MEAM (force field) predicts that Fe₂CoNi [P4/mmm] (under biaxial strain of -0.75% in the (001) plane) has a ΔE vs. the undeformed cell of 0.402 meV atom⁻¹ and a mean in-plane stress σ_∥ (positive = tensile) of -0.722 GPa.
PBE+U predicts that LiZnNiF₆ [P-31c] has a net magnetic moment μ of 0.0 μB/atom.
DFT (PBE) predicts that BaSrZrTiO₆ [Pmmm] (-1.6% [010] uniaxial strain) has a ΔE vs. the undeformed cell of 2.844 meV atom⁻¹ and an axial stress under uniaxial loading (tensile positive) of -3.977 GPa.
DFT (PBEsol) predicts that CaF₂ (calcium fluoride) [Pnnm] has a Debye temperature derived from elastic moduli of 392.7 K. Experimentally, CaF2 (phase not stated) has a Debye temperature of 474 K (17 to 328 K, calorimetric, mean value fitted over the temperature range, heat capacity Debye fit).
rev-vdW-DF2 predicts that ZrSnS₃Se [P3m1] (under biaxial strain of +1.5% in the (0001) plane) has a hole effective mass (harmonic mean over directions) of 0.329 m₀.
MACE-MPA-0 (machine-learned potential) gives ScCa₂BiO₆ [P4/mmm] (remark: without LO-TO splitting) an ω_max(Γ) of 695 cm⁻¹.
r2SCAN meta-GGA gives Na2MoO3 [C2/m] a formation energy of -2.0 eV atom⁻¹.
DFT (PBEsol) predicts that SiGe3 [P-4m2] (remark: doubtful: the gap is so narrow that the bands may be inverted) has an electron effective mass of 0.10 m₀.
DFT-LDA gives ThSb₂ (thorium diantimonide) [P4/nmm] (remark: doubtful: it includes the strain energy of another functional's geometry) a formation energy of -0.8 eV atom⁻¹.
DFT (PBE) predicts that Pd₃Mg₃Al₂ [Pmm2] (same cell size and shape as Pd₃Cd₃Al₂) has a calculated energy band gap of 0.0 eV.
DFT (PBE) gives ordered W₀.₁₂₅Mo₀.₈₇₅N [Cm] an electronic DOS in a window of about ±0.4 eV centered on the Fermi energy of 0.402 states/eV per atom.
DFT (PBEsol) predicts that NiAgPt₂ [R-3m] (same cell size and shape as NiAgCu₂) (remark: doubtful) has an electronic DOS in a window of about ±0.2 eV centered on the Fermi energy of 1.023 states/eV per atom.
DFT (PBEsol) predicts that WVO₄ [Cmmm] (-3% [100] uniaxial strain) has an a-axis length of 6.428 Å, a unit cell dimension b of 6.769 Å, a c lattice constant of 2.832 Å, a crystal density of 8.054 g/cc, a mean NN distance of 1.924 Å and a min. V–1NN distance of 1.928 Å.
DFT (PBE) predicts that TiGeSi₂N₄O₂ [P1] has a distance from Ge to its farthest first-shell neighbor of 1.857 Å.
PBE+U gives Cs₂Li₃MnO₄ [Ibam] an atomic volume of 16 Å^3/atom.
DFT (PBEsol) gives Sn2CO6 [C2] a bulk modulus of 32 GPa.
MACE-MPA-0 (machine-learned potential) predicts that ordered Sn₀.₅Ge₀.₅Te [R-3m] has a formation energy of -0.2 eV atom⁻¹.
mBJ predicts that Cs2AgInCl6 double perovskite [Fm-3m] (-1% uniaxial strain along [111]) (remark: doubtful) has a hole effective mass (harmonic mean over directions) of 0.935 m₀.
DFT (PBE) predicts that KTaO₃ (KTO) [Pm-3m] (-1.5% [111] uniaxial strain) (remark: doubtful) has a hole effective mass (harmonic mean over directions) of 1.515 m₀.
PET-MAD-S 1.6 (machine-learned potential) gives Au₂PbGeSe₄ [I-4] an atomic volume of 28 Å^3/atom.
DFT (PBEsol) gives Mg₂SnSiO₆ [R3] an a-axis length of 5.043 Å, a c lattice constant of 13.62 Å, a crystal density of 4.838 g/cc and a mean NN distance of 1.882 Å.
DFT (PBE) predicts that BaCaLuAsO₆ [P4₂/mmc] (under biaxial strain of +1% in the (001) plane) has an a-axis length of 5.767 Å, a c lattice constant of 8.002 Å, a crystal density of 6.529 g/cc, a mean NN distance of 2.099 Å, a min. As–1NN distance of 1.854 Å and a distance from As to its farthest first-shell neighbor of 1.892 Å.
GFN1-xTB (tight binding) gives In₃P₂As [P3m1] (under biaxial strain of -0.75% in the (0001) plane) a ΔE vs. the undeformed cell of 1.007 meV atom⁻¹ and a mean in-plane stress σ_∥ (positive = tensile) of -0.803 GPa.
HSE06@PBE predicts that a free-standing 2D crystal of ZrSn₂S₆ has an ionization energy of 7.3 eV.
DFT (PBE) predicts that ZrSSe [P3m1] (remark: doubtful: it includes the strain energy of another functional's geometry) has a formation energy of -1.4 eV atom⁻¹.
HSE06@PBE predicts that ordered Sn₀.₅Si₀.₅O₂ [Cmmm] has a calculated lowest direct band-gap energy E_dir of 4.036 eV.
PET-OMat-S (machine-learned potential) gives ordered Zn₀.₅Cd₀.₅Te [P-4m2] (under biaxial strain of +1.2% in the (001) plane) an atomic volume of 33 Å^3/atom.
DFT (PBE) predicts that Cr₂WHfN₄ [P3m1] (remark: doubtful) has an electronic DOS in a window of about ±0.4 eV centered on the Fermi energy of 0.545 states/eV per atom.
DFT (PBEsol) predicts that HfSnO₄ [P2₁/c] has a calculated lowest direct band-gap energy E_dir of 2.563 eV.
DFT (PBE) predicts that Sr₄Ca₃Ni₃ [P6₃mc] has a formation energy of 0.0 eV atom⁻¹.
DFT (PBEsol) gives ReMoO₆ [P4mm] (remark: doubtful) an electronic DOS in a window of about ±0.4 eV centered on the Fermi energy of 0.160 states/eV per atom.
DFT (PBE) gives ZnSe (zinc selenide) [P6₃mc] (same cell size and shape as MnSe) a bulk modulus of 34 GPa. Measurements on unstrained ZnSe (F-43m) find a bulk modulus of 62.4 GPa.